tetragonal Co1 Ge6 Ni2 in I4/mmm, No. 139 by GGA-PBE -> cell parameter a 4.050 Å, c 17.16 Å, ρ 7.225 g/cm³, nearest-neighbor distance averaged over all atoms 2.468 Å, shortest Ni–X distance (X in the first shell) 2.476 Å, longest Ni–neighbour distance in the first coordination sphere 2.500 Å
Al5PAs3Sb in Imm2, +2.4% biaxial strain in the (001) plane by GFN1-xTB (tight binding) -> atomic volume 22.6 Å³ per atom
trigonal magnesium antimonide in P-3m1, No. 164 by LAK -> formation enthalpy -0.32 eV/atom; vs measured: formation enthalpy -68 kcal/mol
L12 Fe3Pt in Pm-3m, +2.4% biaxial strain in the (001) plane by WC -> average DOS within approximately ±0.2 eV of the Fermi level 1.055 states/eV per atom, mean Fermi velocity ⟨v$_{F}$⟩ 3.226 10⁵ m/s, spin polarisation of the electronic states near the Fermi level -56.60 %, largest atomic spin magnetic moment 2.761 μB; vs measured: unstrained Fe3Pt (Pm-3m): ordered moment 2.7 μB (for Fe)
cubic In1 Nb1 O6 Sr2 in Fm-3m, No. 225, under an applied pressure of 3 GPa by GGA-PBE -> cell parameter a 8.196 Å, ρ 5.779 g/cm³, nearest-neighbor distance averaged over all atoms 2.173 Å, shortest O–X distance (X in the first shell) 1.973 Å, longest O–neighbour distance in the first coordination sphere 2.125 Å, relative volume variation -1.954 %
rhombohedral Co1 Ni1 Si4 in R-3m, No. 166, +3% (0001) biaxial strain, out-of-plane dimension fixed by GGA-PBEsol (remark: doubtful) -> ⟨σ$_{∥}$⟩ (tension positive) 11.09 GPa
rhombohedral ordered Mg$_{0.5}$Cd$_{0.5}$Te in R3m, No. 160, -1% biaxial strain parallel to (0001) by GGA-PBEsol -> out-of-plane strain normal to (0001) 0.879 %
tetragonal O6 Sr2 Ta1 Ti1 in P4/mmm, No. 123 by GGA-PBEsol -> formation enthalpy -3.17 eV/atom